Al₇P₃AsSb₃ (R3m); PET-MAD-S 1.6+D3(BJ) (machine-learned potential) (remark: without LO-TO splitting); highest zone-center phonon frequency 451 cm⁻¹
Ti4CO (P2/m); DFT-LDA; volume 12 Å³ per atom
Ba₂Sr₂Ti₂Te₃Se₅ (P1); r²SCAN (remark: doubtful); hole mass (harmonic mean over directions) 1.018 m_e
Al5PAs4 (I-4); GGA-PBEsol; hole mass (harmonic mean over directions) 0.258 m_e; shear modulus (Hill average) 40.71 GPa; Young's modulus (Hill average) 103.4 GPa; elastic constant C11 120.9 GPa; elastic constant C12 47.53 GPa
MgAuPtAl (F4̄3m); r²SCAN+SOC; density of states within about 0.2 eV of the Fermi level 0.277 states/eV per atom; mean Fermi velocity 11.46 10⁵ m/s
K2BaPtO4 (I-4m2); GGA-PBEsol (remark: without LO-TO splitting); highest zone-center phonon frequency 698 cm⁻¹
InGa₃P₂As₂ (P4̄m2); HSE (remark: doubtful: it includes the strain energy of another functional's geometry); formation energy -0.4 eV per atom
CdCN2 (R-3m), +0.75% uniaxial strain along [1-100]; HSE06@PBE; calculated band gap 3.5 eV
Cs₂KRbSeS (I2₁2₁2₁); HISS; mean electron effective mass 0.36 electron masses
Sc₃Pt₂Au (P4/mmm); optB88-vdW; density of states within about 0.2 eV of the Fermi level 0.666 states/eV per atom
zinc blende aluminium nitride, -1% [111] uniaxial strain; MEAM (force field); volume 10 Å³ per atom [measured: unstrained AlN (P63mc): volume = 10.43 Å³/atom (diffraction)]
Hg₇S₅Se₂ (R3m); GGA-PBEsol; volume 26 Å³ per atom
K2ZrWO6 (Fm-3m); WC (remark: doubtful); hole mass (harmonic mean over directions) 1.841 m_e
tetradymite-type Bi₂Se₂Te, biaxially strained by -1.5% in the (0001) plane; SCAN+rVV10; calculated band gap 0.8 eV [measured: unstrained Bi2Se2Te (alloy, R-3m): band gap = 0.25 eV (ARPES at 10-80 K)]
Au₄SnSiBi₄ (Pm), biaxially strained by +1.5% in the (001) plane; GGA-PBEsol; density of states within about 0.2 eV of the Fermi level 0.478 states/eV per atom; mean in-plane stress, positive in tension 0.766 GPa
Sr₂Ga₂Al₂TeS₇ (Cm), +1.2% [100] uniaxial strain; r²SCAN; volume 25 Å³ per atom
SrAlGaGe2O8 (P3); SevenNet-l3i5 (machine-learned potential); shear modulus (Hill average) 30.78 GPa; Young's modulus (Hill average) 81.80 GPa; highest zone-centre vibration of the computed cell 995.9 cm⁻¹; Poisson's ratio (Hill average) 0.329; longitudinal speed of sound in a polycrystal 5.643 km/s; transverse speed of sound in a polycrystal 2.850 km/s
SrPt₂Al₉ (P6/mmm); PET-OMat-S (machine-learned potential); bulk modulus 83 GPa
TaNb₂N₃ (P31m), constrained to the TaW₂N₃ lattice; rev-vdW-DF2; calculated band gap 0.0 eV
TiCoSi (P-62m), -1.2% uniaxial strain along [11-20]; PET-MAD-S 1.6 (machine-learned potential); volume 13 Å³ per atom
Li₄SrAs₂ (R3̄m); r²SCAN+SOC; volume 19 Å³ per atom
bismuth orthovanadate (C2); r²SCANh; calculated band gap 4.2 eV
NbWMo2 (Imm2); GGA-PBEsol (remark: without LO-TO splitting); highest zone-center phonon frequency 271 cm⁻¹
CaZnAl₂ (R3̄m); PET-OMAD-S (machine-learned potential); bulk modulus 45 GPa
Cs₂PdTe₂ (Immm); DD-r²SCANH; calculated band gap 1.6 eV
Sr₃SSe₂ (Immm); GGA-PBEsol; calculated band gap 2.1 eV
Li₅CuO₄ (C2/m), biaxially strained by -1.5% in the (100) plane; HSE; lowest optical phonon at the zone centre (negative if imaginary) 263.1 cm⁻¹
ScGaCu₂O₄ (P3̄m1), (1,1) superlattice; MS0; mean electron effective mass 0.49 electron masses
CsNa2Sb (R3m); revTPSS; calculated band gap 0.3 eV
TiVCo2Bi2 (P-4m2); PET-OMat-S (machine-learned potential); shear modulus (Hill average) 49.34 GPa; Young's modulus (Hill average) 130.4 GPa; elastic constant C11 183.9 GPa; elastic constant C12 103.9 GPa; elastic constant C13 75.14 GPa; elastic constant C33 217.8 GPa
ordered ZnS₀.₅Se₀.₅ (Cm); r²SCAN; formation energy -0.9 eV per atom
RbKBaSrI₆ (R3); GGA-PBEsol; volume 50 Å³ per atom